DFT results

WC predicts that Rb$_{2}$AgFeF$_{6}$ in Fm-3m, cubic (remark: not the ground state) has a largest atomic spin magnetic moment of 4.029 μ_B.

r²SCAN+rVV10 gives ZnMn$_{3}$O$_{7}$ in R-3, rhombohedral (remark: not the ground state) a largest atomic spin magnetic moment of 2.636 μ_B.

DFT-HSE06 gives the Ca$_{2}$CuFeO$_{3}$Se (1 0 0) surface in P4/nmm, tetragonal (film 7.6 angstroms in thickness) a largest atomic spin magnetic moment of 4.009 μ_B.

DFT-PBEsol predicts that the (010) surface of ZnVO3 in Cmcm (5.1 Å film) has a largest atomic spin magnetic moment of 0.687 μ_B.

DFT-PBEsol gives double perovskite Ba$_{2}$MoNiO$_{6}$ (remark: not the ground state) a largest atomic spin magnetic moment of 1.586 μ_B. In experiments on it, the ordered moment is 2.04 μB (for Ni, by neutron diffraction, on a powder).

r²SCAN+D3(BJ)-ATM predicts that the BaMoF$_{6}$ (11-20) surface in R-3m, rhombohedral (film 7.5 angstroms in thickness) has a largest atomic spin magnetic moment of 1.224 μ_B.

DFT-PBEsol predicts that plutonium tribromide in P6$_{3}$/m, hexagonal has a largest atomic spin magnetic moment of 5.053 μ_B.

DFT-HSE06 predicts that Rh$_{2}$Pd$_{13}$ in P-1, triclinic (remark: doubtful) has a largest atomic spin magnetic moment of 1.630 μ_B.